Calculated properties

Formula, Symmetry, Case, Theory, Remark, Maximum zone-center phonon frequency (no LO-TO splitting) [cm-1], experiment
Sr3AsBr3, "Pm-3m, #221", lattice fixed to that of Sr3SbBr3, r2SCAN, without LO-TO splitting, 125, -
ordered Sn0.5Si0.5PbO4, "C2/m, #12", -, PBEsol, without LO-TO splitting, 709, -
MgYPdCu, "F-43m, #216", -, SevenNet-l3i5 (machine-learned potential), without LO-TO splitting, 210, -
SrPbCdO2ICl, Cm, -, PBEsol, without LO-TO splitting, 513, -
SrMgZn3, "I-4m2, #119", -, PET-MAD-S 1.6 (machine-learned potential), without LO-TO splitting, 237, -
Ba2RuZnO6, "Fm-3m, #225", -, PBEsol, not the ground state; without LO-TO splitting, 717, -
tristrontium dibismuthide, "P-3m1, #164", -, SevenNet-0 (machine-learned potential), without LO-TO splitting, 84, -
CdHg5Se2Te4, "Cm, #8", under 2 GPa pressure, MACE-MPA-0 (machine-learned potential), without LO-TO splitting, 157, -
molybdenum dioxide, "R3m, #160", -, rVV10, without LO-TO splitting, 690, "MoO2 (monoclinic, P21/c): highest zone-centre phonon 740 cm⁻¹ (film, Raman spectroscopy)"
TiPdGe, "P-62m, #189", "+3.6% biaxial strain in (0001), no Poisson relaxation", SevenNet-0 (machine-learned potential), without LO-TO splitting, 185, -
MgLa2, "Cmcm, #63", biaxially strained by +0.5% in the (001) plane, PBEsol, without LO-TO splitting, 192, -
MgCdSTe, P3m1, -0.5% uniaxial strain along [0001], HSE06, without LO-TO splitting, 346, -
HfRu2Si, "Fm-3m, #225", -, PET-OMAD-S (machine-learned potential), without LO-TO splitting, 257, -
MgCd2Zn3Se6, "Pmm2, #25", -, PBEsol, without LO-TO splitting, 323, -
ordered Rb2PtSTe0.5Se0.5, "Cm, #8", -, PBEsol, without LO-TO splitting, 312, -
RbPbTlBr6, "P312, #149", -, r2SCAN, without LO-TO splitting, 145, -
ordered Hg0.75Zn0.25Te, "Amm2, #38", under 2 GPa pressure, vdW-DF3-opt2, without LO-TO splitting, 174, -
Sc3CoAl3Ge2, "P-62m, #189", -, r2SCAN, without LO-TO splitting, 389, -
ordered Ba0.5Ca1.5Zn, "P4mm, #99", lattice fixed to that of BaSr3Zn2, HSE06, without LO-TO splitting, 130, -
ordered Ba0.5Sr0.5AuP, "P-3m1, #164", lattice fixed to that of BaSrAg2P2, HSE06, without LO-TO splitting, 174, -
Pd2Ga3, P-3m1, -, MACE-MPA-0 (machine-learned potential), without LO-TO splitting, 208, -
YSc2In2N5, "Cm, #8", biaxially strained by +1.5% in the (001) plane, r2SCAN, without LO-TO splitting, 608, -
SrAgBi, "I41md, #109", under 2 GPa pressure, r2SCAN, without LO-TO splitting, 160, -
ZnLaPt, "P4/nmm, #129", -, MACE-MPA-0 (machine-learned potential), without LO-TO splitting, 143, -
CaYAgSSe2, Cmcm, -, r2SCAN, without LO-TO splitting, 250, -
MgIn2SnAs4, "I-42m, #121", biaxially strained by +1% in the (001) plane, PBEsol, without LO-TO splitting, 279, -
Hf2Ge2SeS, P4mm, -, PET-OMAD-S (machine-learned potential), without LO-TO splitting, 255, -
TaW2CN2, "Cm, #8", -, SevenNet-0 (machine-learned potential), without LO-TO splitting, 583, -
L12 FePd3, -, biaxially strained by +4.5% in the (110) plane, PBEsol, without LO-TO splitting, 240, -
AgCu2SbTe4, "I-42m, #121", biaxially strained by +1.5% in the (110) plane, PBEsol, without LO-TO splitting, 180, -
CoFBr, "P21/m, #11", -, r2SCAN+rVV10, without LO-TO splitting, 380, -
Hf2Ta3Pt, R-3m, -, HSE06, without LO-TO splitting, 242, -